* zinc-blende ZnS (#216), (110) in-plane biaxial strain of +2%: PBEsol cell volume per atom 19.6 Å^3/atom; vs measured: unstrained ZnS (F-43m): volume = 19.84 Å³/atom (diffraction)
* PbGaHf4As6 (#121): LDA formation energy per atom -0.63 eV per atom
* rhombohedral NbKO3 (#160): PBEsol calculated Eg 2.18 eV
* MgGeSe3 (#148): PBEsol lowest optical-branch frequency at the BZ center (negative for an imaginary mode) 69.51 cm-1